Computed values

delta1-molybdenum mononitride was studied in PET-OMat-S (machine-learned potential), where its energy of formation equals -0.40 eV/atom. In the lab, MoN (phase not stated) shows a formation enthalpy of -70 kJ/mol, or -0.363 eV/atom.
CoAgAl2 in P4/mmm was studied in PBE (remark: doubtful: it includes the strain energy of another functional's geometry), where its energy of formation equals -0.31 eV/atom.
monoclinic HfPdS4 in P2/m, no. 10 was studied in PBEsol (remark: doubtful: it includes the strain energy of another functional's geometry), where its energy of formation equals -0.85 eV/atom.
Within LDA, cubic stannous oxide (SnO) in Fm-3m, no. 225 (remark: doubtful: it includes the strain energy of another functional's geometry) is found to have an energy of formation of -1.04 eV/atom. In experiments on SnO (P4/nmm), the formation enthalpy is -280.7 kJ/mol, or -1.455 eV/atom (298 K).
Within r2SCAN, SrFe2HfO6 in R32 is found to have an energy of formation of -2.44 eV/atom.
Within PET-OMat-S (machine-learned potential), orthorhombic Co2PtAl in Pmmm, no. 47 is found to have an energy of formation of -0.28 eV/atom.
trigonal GeBi3SbS7 in P3m1, no. 156 was studied in optB88-vdW (remark: doubtful: it includes the strain energy of another functional's geometry), where its energy of formation equals -0.45 eV/atom.
orthorhombic ScPb2TaO6 in Amm2, no. 38 was studied in vdW-DF, where its energy of formation equals -2.57 eV/atom.
trigonal In2AlN2As in P3m1, no. 156 was studied in PBEsol, where its energy of formation equals -0.13 eV/atom.
tetragonal SnCdSeTe in P4mm, no. 99 was studied in PBE, where its energy of formation equals -0.36 eV/atom.
Within r2SCAN+rVV10, Ba2FeNbO6 in P4/mmm (remark: not the ground state; doubtful: it includes the strain energy of another functional's geometry) is found to have an energy of formation of -2.89 eV/atom.
Within LDA, monoclinic ordered MoSnS2.5Se1.5 in Cm, no. 8 is found to have an energy of formation of -0.53 eV/atom.
monoclinic Mo3ReS5Se3 in Pm, no. 6 was studied in PBE+D3(BJ), where its energy of formation equals -0.75 eV/atom.
Within PBE, Pb4SSe3 in I4/mmm (remark: doubtful: it includes the strain energy of another functional's geometry) is found to have an energy of formation of -0.55 eV/atom.
Within PBE, hexagonal V2Rh3Ge in P63/mmc, no. 194 is found to have an energy of formation of -0.21 eV/atom.
Ru2GeSi in Pmc21 was studied in MACE-MPA-0 (machine-learned potential), where its energy of formation equals -0.42 eV/atom.
trigonal Al3N2Sb in P3m1, no. 156 was studied in r2SCAN (remark: doubtful: it includes the strain energy of another functional's geometry), where its energy of formation equals -0.89 eV/atom.
rhombohedral RuNi2Cu in R3m, no. 160 was studied in PBE+D2 (remark: doubtful: it includes the strain energy of another functional's geometry), where its energy of formation equals 0.16 eV/atom.
orthorhombic NbMnIrNi in Pmm2, no. 25 was studied in PBEsol, where its energy of formation equals -0.22 eV/atom.
Within PBEsol, tetragonal ordered GeS0.4Te0.6 in I4/mmm, no. 139 is found to have an energy of formation of -0.10 eV/atom.
Within SevenNet-0 (machine-learned potential), Ca2F3Cl in R3m is found to have an energy of formation of -3.52 eV/atom.
orthorhombic Au3Bi in Pmmn, no. 59 was studied in PBEsol, where its energy of formation equals 0.00 eV/atom.
orthorhombic Ta2WTiSi4 in Pmm2, no. 25 was studied in r2SCAN, where its energy of formation equals -0.23 eV/atom.
PbSi4C5 in I-4m2 was studied in PET-MAD-S 1.6+D3(BJ) (machine-learned potential), where its energy of formation equals 0.13 eV/atom.
zinc-blende ZnS in F-43m was studied in PBE+D3(BJ) (remark: doubtful: it includes the strain energy of another functional's geometry), where its energy of formation equals -0.91 eV/atom. In the lab, it shows a formation enthalpy of -206.1 kJ/mol.
tetragonal strontium magnesium tungstate (Sr2MgWO6) in P4/mcc, no. 124 was studied in PW91 (remark: doubtful: it includes the strain energy of another functional's geometry), where its energy of formation equals -2.71 eV/atom.
Within vdW-DF2, cubic silicon nitride is found to have an energy of formation of -0.92 eV/atom. Experimentally, Si3N4 (Fd-3m) has a formation enthalpy of -776 kJ/mol (powder, oxide melt drop solution calorimetry).
Within LDA, MoGeSi in I4mm is found to have an energy of formation of -0.39 eV/atom.
Within PET-OMat-S (machine-learned potential), orthorhombic PtRu5 in Pmmm, no. 47 is found to have an energy of formation of 0.06 eV/atom.
Within vdW-DF-C09, tetragonal ordered Ge0.2Si0.8C in I-4m2, no. 119 is found to have an energy of formation of -0.11 eV/atom.
orthorhombic ordered Sn0.5Si0.25Ge0.25Se2 in Imm2, no. 44 was studied in PBEsol, where its energy of formation equals -0.07 eV/atom.
orthorhombic Ta3VW2N6 in Pmm2, no. 25 was studied in PET-OMAD-S (machine-learned potential), where its energy of formation equals -1.05 eV/atom.